Simulation summary

## MgGeAsP [I212121]
SevenNet-0 (machine-learned potential) results
bulk modulus B: 56 GPa

## MoW2Te4Se2, freestanding sheet
PBEsol results
hole conductivity effective mass (directional harmonic mean): 0.515 m_0

## HfGeO4 [P2/c], (001) surface, 9.9 Å film
PET-MAD-S 1.6 (machine-learned potential) results
surface energy: 1.25 J m⁻²

## anti-rutile Ti2N, neutral N vacancy (VN), 24-atom cell, N-rich
r2SCAN results
E_form: 4.59 eV

## FeNbSb half-Heusler, neutral native Fe interstitial (Fe(i)), 24-atom cell
PBE results
maximum atomic displacement in the host lattice: 0.049 angstrom

## ScB2N3 (110) surface [C2/m], 7.6 Å film
r2SCAN results
remark: doubtful: it includes the strain energy of another functional's geometry
surface energy: 1.33 J m⁻²

## ZrSn3Se8 [P-3m1], sheet, 1 layer
PBE+D3(BJ) results
ionization energy: 5.94 eV

## IrO2 [P42/mnm], neutral O vacancy, 24-atom cell, Ir-rich
SevenNet-l3i5 (machine-learned potential) results
E_form: 2.44 eV

## MoV2TiO8 [P-1]
PBEsol results
average DOS within approximately ±0.4 eV of the Fermi level: 0.541 states/eV per atom
spin polarization near the Fermi level: 46.41 %
max. atomic spin moment ms: 0.974 μ_B

## Ru, slab model of the (10-10) surface, about 7 Å thick, with Ni for the outermost Ru
PBE results
average DOS within approximately ±0.2 eV of the Fermi level: 1.391 states/eV per atom

## GaAlIn2S6 [R3]
PBE results
electron band mass: 0.09 m_0

## H4CoO2Cl2 [C2/m]
TPSS results
max. atomic spin moment ms: 2.591 μ_B
experiment: ordered moment 3.3 μB (single crystal, for Co, neutron diffraction)

## Nb2CN [Imm2], neutral N vacancy, 32-atom cell
r2SCAN+D3(BJ)-ATM results
average DOS within approximately ±0.4 eV of the Fermi level: 0.465 states/eV per atom

## Al6C3N2 [R-3m], Cl at the N position (ClN), 1 in 6
WC results
remark: doubtful: it includes the strain energy of another functional's geometry
ΔE_sub: 3.70 eV

## Mo2Ta (110) surface [Fmmm], 5.3 Å film
EAM (force field) results
surface energy: 2.48 J m⁻²

## Sn2S3Se [Ima2], Al substituting for Sn (next to 5 S and 1 Se), 1 in 8
WC results
remark: doubtful: it includes the strain energy of another functional's geometry
ΔE_sub: -0.74 eV